| Compound | Space group | System | Functional | Remark | Result | lab value |
|---|---|---|---|---|---|---|
| strontium copper cobalt oxide Sr$_2$CuCoO$_6$ | P4/mmm | +2% [100] uniaxial strain, lateral dimensions fixed | GGA-PBEsol | - | magnetic moment 0.31 μB/atom | - |
| InSbSe$_3$ | - | two-dimensional structure | optB86b-vdW | doubtful | IP 5.98 eV | - |
| calcium zinc phosphide CaZn$_2$P$_2$ | P$\bar{3}$m1 | (10$\bar{1}$0) in-plane biaxial strain of -3% | GGA-PBEsol | - | E$_{strain}$ 18.83 meV per atom; mean in-plane stress σ$_∥$ (positive = tensile) -5.432 GPa | - |
| defect chalcopyrite Ga$_2$ZnS$_4$ | - | (001) in-plane biaxial strain of -1% | r²SCAN | - | average volume per atom 20.7 A^3/atom | - |
| ordered Al$_{0.25}$In$_{0.75}$P | P$\bar{4}$3m | - | GW (G₀W₀@PBEsol) | - | calculated electronic band gap 1.81 eV | Al0.25In0.75P (alloy, P63mc): band gap 2.05 eV (nanostructure, 300 K, cathodoluminescence) |
| ordered Si$_{0.5}$Ge$_{0.5}$ | Pmma | (001) in-plane biaxial strain of -1% | Tersoff (force field) | - | lowest q = 0 optical phonon frequency ν$_{opt}$ (minus sign if imaginary) 182.2 cm^-1 | - |
| intermetallic Fe$_2$PtNi | Pmm2 | (010) in-plane biaxial strain of -0.5% | r²SCAN | - | electronic density of states near the Fermi level (within about 0.2 eV) 0.807 states/eV per atom; average v$_F$ 3.249 10⁵ m/s; spin polarization around the Fermi energy -65.51 %; maximum spin magnetic moment on a single atom 3.017 μ_B | - |
| ordered Zr$_{0.5}$Ti$_{0.5}$SnS$_4$ | - | two-dimensional structure, in-plane ε$_{xx}$ = ε$_{yy}$ = +1% | GGA-PBE | - | mean NN distance 2.520 angstrom; thickness d from the bottommost to the topmost atom 2.944 angstrom; smallest first-neighbour distance of sulfur 2.463 angstrom; distance from sulfur to the furthest atom in its first coordination sphere 2.649 angstrom | - |